Calculated properties

When CdHgO2 (C2/m) is measured, the volume is 15.04 Å³/atom (diffraction). rSCAN predicts that CdHgO2 (P4/mmm) has a volume of 14 A^3/atom.

PBE+D3(BJ) gives CaHBr (P4/nmm) (+1% biaxial strain in the (001) plane) an E_strain of 0.718 meV/atom and a direction-averaged in-plane stress σip (positive for tension) of 0.590 GPa.

rev-vdW-DF2 gives Ge3Br2I4 (P-3m1, #164) (+2% biaxial strain parallel to (0001)) a lattice parameter a of 4.254 Å, a c of 19.85 Å, a density of 4.726 g/cm^3, an average nearest-neighbor distance of 2.974 Å, a shortest Ge nearest-neighbour distance of 2.881 Å and a maximum first-shell Ge–neighbour separation r_max of 3.022 Å.

Experiment gives AlSb (F-43m) a smallest direct gap of 2.3 eV (zincblende, 295 K, critical point E0, electroreflectance). GW (G₀W₀@PBEsol) predicts that AlSb (F-43m, #216) has a theoretical min. direct gap of 2.025 eV.

r2SCAN meta-GGA predicts that HfTiSe4 (P-4m2) has a volume of 23 A^3/atom.

rev-vdW-DF2 predicts that SnGeSe2 (Pmc21) (remark: doubtful: the k-points may have missed a band edge, or a crossing of bands) has an effective mass of electrons of 0.24 m0.

DFT-LDA gives Cu2PI (P-6m2, #187) (6 GPa) a volume of 19 A^3/atom.

GGA-PBEsol gives Ba2SrSn3O9 (P4/mmm, #123) a volume of 14 A^3/atom.

PET-OMat-S (machine-learned potential) predicts that RuCoIrSi6 (I4mm) has a formation enthalpy of -0.4 eV per atom.

Experiment gives BaGa2As2 (P21/c) a = 7.495 Å (single crystal, single-crystal X-ray diffraction, on the paper's own axes). Experiment gives unstrained BaGa2As2 (phase not stated) a density of 5.53 g/cm³ (200 K, calculated from X-ray cell). GGA-PBEsol gives BaGa2As2 (P21/c) (-3% biaxial strain in the (010) plane) a lattice parameter a of 7.226 Å, a lattice parameter b of 10.13 Å, a c of 7.409 Å, a density of 5.796 g/cm^3, an average nearest-neighbor distance of 2.627 Å and a shortest As nearest-neighbour distance of 2.477 Å.

GGA-PBE predicts that WMo3S4Se4 (Pm) (+2% biaxial strain in the (001) plane, other dimensions held) has a hole effective mass (harmonic mean over directions) of 0.804 m0.

As measured, Hf (P63/mmc) has a density of 13.31 g/cm³ (hcp) and a = 3.195, c = 5.051 Å (hcp). GGA-PBE gives alpha-Hf a density of 13.20 g/cm^3, an average nearest-neighbor distance of 3.132 Å, a lattice parameter a of 3.202 Å, a c of 5.056 Å and an average distance from the Hf site to its 12 nearest neighbors of 3.167 Å.

GGA-PBE predicts that Hf5ZrN6 (P-6m2, #187) (-3.6% biaxial strain parallel to (11-20)) has a strain perpendicular to the (11-20) plane of 2.125 %.

HSE06@PBE gives GaAl2BAs4 (Cm) a theoretical min. direct gap of 0.867 eV.

HSE06@PBE predicts that MgCd2Zn3O6 (Cm, #8) (+3.6% biaxial strain parallel to (100)) has a theoretical band gap Eg of 2.0 eV.

PBE+D3 predicts that In3BAs4 (R3m, #160) has a density of states within about 0.2 eV of the Fermi energy of 0.060 states/eV per atom.

r²SCAN+D3(BJ) predicts that In7GaTe4Se4 (Pm) has a lattice parameter a of 7.168 Å, a lattice parameter b of 4.143 Å, a c of 17.33 Å, a density of 5.485 g/cm^3, an average nearest-neighbor distance of 2.682 Å and a β (conventional cell) of 90.30 deg.

GGA-PBEsol gives WRuIrCo (Pmmm, #47) a volume of 13 A^3/atom.

PET-MAD-S 1.6 (machine-learned potential) predicts that Ta2Zr3CN4 (I4/mmm) has a minimum optical phonon frequency ω_min at the Γ point (imaginary modes negative) of 21.34 cm^-1.

Measurements on unstrained LaN (Fm-3m) find a volume of 18.62 Å³/atom (diffraction). GGA-PBEsol predicts that rock-salt LaN (Fm-3m) (+1% biaxial strain in the (001) plane) has a volume of 18 A^3/atom.

GGA-PBEsol predicts that WN (P63/mmc, #194) has a density of states within about 0.2 eV of the Fermi energy of 0.328 states/eV per atom.

AM05 gives Ge3Si (R3m) (-1.2% biaxial strain in the (11-20) plane) a theoretical min. direct gap of 0.310 eV.

GGA-PBEsol gives NaLiH2 (P4/mmm, #123) (+2% biaxial strain parallel to (001)) a strain perpendicular to the (001) plane of -0.841 %.

MACE-MPA-0 (machine-learned potential) gives MnCuP (P-62m, #189) a bulk modulus B of 64 GPa.

HSE06@PBE predicts that GeSi3O8 (P-4, #81) (+2.4% biaxial strain in (001), no Poisson relaxation) has a theoretical min. direct gap of 6.979 eV.

GGA-PBEsol predicts that CuAlW2O8 (P2) (remark: doubtful) has a hole effective mass (harmonic mean over directions) of 1.834 m0.

GW (G₀W₀@PBE) gives Li3Bi (P63/mmc, #194) (-2.4% uniaxial deformation along [0001], cell otherwise fixed) a theoretical min. direct gap of 1.549 eV.

GGA-PBE predicts that Cs2LiLaCl6 (P4/mmm, #123) (-3% biaxial strain parallel to (001)) has a volume of 31 A^3/atom.

GGA-PBE predicts that VO2 (I41/amd, #141) has a density of states within about 0.2 eV of the Fermi energy of 0.654 states/eV per atom, a spin polarisation in the vicinity of the Fermi level of 99.86 % and a highest spin moment of any atom of 0.883 μ_B.

DFT-LDA gives Pb4C3Ge (P3m1, #156) a density of states within about 0.2 eV of the Fermi energy of 0.224 states/eV per atom.

GGA-PBE predicts that MgHg3S3Se (Pm, #6) (+2% biaxial strain in (001), no Poisson relaxation) has an average nearest-neighbor distance of 2.590 Å, a shortest Hg nearest-neighbour distance of 2.609 Å and a maximum first-shell Hg–neighbour separation r_max of 2.709 Å.

DFT-LDA predicts that Fe2CoNi (Pmmm) (-0.5% uniaxial strain along [010]) (remark: doubtful) has an E_strain of 0.116 meV/atom and a uniaxial stress (+ tensile, − compressive) of -1.091 GPa.